Simulation summary

GGA-PBE gives Y2NiSi3 (P6/mmm) a net spin moment of 0.00 μB/atom. GGA-PBEsol predicts that GaAlNP (#156) has an elastic modulus C44 of 52.61 GPa. Experiment gives La2NiO4 (Cmce) a volume of 13.39 Å³/atom (diffraction). MACE-MPA-0 (machine-learned potential) gives La₂NiO₄ (#69) a V/N of 13.6 Å3/atom. PBE+D3(BJ) gives HgO (P3221) (+0.75% uniaxial strain along [1-100]) an energy difference ΔE with respect to the unstrained lattice of 0.041 meV/atom and a uniaxial stress (+ tensile, − compressive) of 0.252 GPa. GGA-PBEsol predicts that Zn2In2O5 (P63/mmc) has a formation energy from the elements of -1.50 eV/atom. As measured, Co2MnSi (Fm-3m) has a = 5.654 Å. GGA-PBE predicts that Heusler Co₂MnSi has a density of 7.486 g cm⁻³, a nearest-neighbor distance averaged over all atoms of 2.437 Å, an a-axis lattice constant of 5.628 Å and a mean Mn-site bond distance (CN = 8) of 2.437 Å. GGA-PBEsol predicts that Fe₅Co₃Pd₂ (#123) has a net spin moment of 1.99 μB/atom. When unstrained ZrN (Fm-3m) is measured, the density is 7.18 g/cm³. GGA-PBE predicts that rock-salt ZrN (+2% biaxial strain in the (001) plane) has a density of 6.973 g cm⁻³, a nearest-neighbor distance averaged over all atoms of 2.280 Å, a shortest center-to-vertex distance in the Zr coordination polyhedron of 2.280 Å, a longest Zr–neighbour distance in the first coordination sphere of 2.344 Å and a relative change in the (001) interplanar spacing of -0.774 %.